Calculations on LiBeAs (space group P4/nmm, #129) with DD-r2SCANH with spin-orbit coupling yield a calculated bandgap energy of 1.82 eV.
Calculations on Pb2CdTeO6 (space group C2/c, #15) with DFT-HSE06 yield a calculated bandgap energy of 3.21 eV.
With DD-r2SCANH with spin-orbit coupling, we obtain for demicheleite-(I) (bismuth thioiodide) a calculated bandgap energy of 1.74 eV. As measured, it has a band gap of 1.63 eV (band-edge photoluminescence peak at room temperature).
Calculations on Pt2Te3 (space group R-3, #148) with optB86b-vdW yield a calculated bandgap energy of 0.00 eV.